DFT results

compound; space group; system; functional; remark; result; experiment
MoSTe; R3m; (0001) in-plane biaxial strain of +3.6%; PBE+D3(BJ); -; "lattice constant a 3.444 Å; unit-cell parameter c 18.54 Å; D_calc 6.689 g cm⁻³; avg. NN distance r_NN 2.542 Å; shortest S–neighbor distance in the first coordination shell 2.448 Å; maximum first-shell S–neighbour separation r_max 2.448 Å"; -
GaSe; -; two-dimensional (2D) nanosheet, in-plane ε_xx = ε_yy = +2.4%; DFT-PBEsol; -; "ΔE vs. the undeformed cell 8.640 meV per atom; average in-plane stress (tensile positive) 2.020 N/m"; -
CsCl-type VMn; -; -; PET-OMat-S (machine-learned potential); -; volume per atom 12 Å³/atom; volume 12.19 Å³/atom (diffraction)
wurtzite InP; P63mc; +3.6% uniaxial strain along [0001]; Vashishta (force field); -; "ΔE vs. the undeformed cell 11.04 meV per atom; longitudinal stress in uniaxial tension (+) or compression (−) 3.893 GPa"; -
Mn6Hg2CN; P4/mmm; -; DFT-HSE06; -; maximum atom-resolved spin moment 3.895 Bohr magnetons; -
Ge3Bi2Te6; R3m; (0001) in-plane biaxial strain of +0.5%; DFT (LDA); -; volume per atom 29 Å³/atom; unstrained Ge3Bi2Te6 (R3m): volume 28.37 Å³/atom (diffraction)
B3AlP2As2; R3m; -; PET-OMat-S (machine-learned potential); -; volume per atom 15 Å³/atom; -
Ba3Mn2O5; Immm; -; DFT-r2SCAN; -; magnetic moment per atom 0.8 μB/atom; -
InTe; P-6m2; -; PBE+D3(BJ); -; bulk modulus B 23 GPa; InTe (I4/mcm): bulk modulus 28.7 GPa (high-pressure diffraction)
VWC2; P-6m2; +4.5% [1-100]/[0001] shear strain; DFT-PBE; doubtful: it includes the strain energy of another functional's geometry; ΔE vs. the undeformed cell 9.669 meV per atom; -
Ge2InSbTe5; R3m; -; r²SCAN+rVV10; -; "lattice constant a 4.223 Å; unit-cell parameter c 52.44 Å; D_calc 6.272 g cm⁻³; avg. NN distance r_NN 2.903 Å"; Ge2InSbTe5 (trigonal, P-3m1): density 6.4356 g/cm³ (X-ray density from lattice parameters)
In2MnFeO6; P-6m2; -; DFT-PBEsol; -; calculated energy gap 0.0 eV; -
In3GaAl2Sb6; P3m1; -; PET-OMAD-S (machine-learned potential); -; "arithmetic mean of the Voigt and Reuss shear moduli 22.68 GPa; Hill-averaged Young's modulus 58.32 GPa; C11 79.12 GPa; C12 29.27 GPa; C13 26.47 GPa; C33 86.00 GPa"; -
BaNaAl8; Cmmm; -; DFT-PBE; -; volume per atom 23 Å³/atom; -
NaCl-type TmN; -; -; PET-OMat-S (machine-learned potential); -; volume per atom 14 Å³/atom; volume 13.90 Å³/atom (diffraction)
CoPd3Ni2Si3; P3m1; -; DFT-r2SCAN; -; volume per atom 14 Å³/atom; -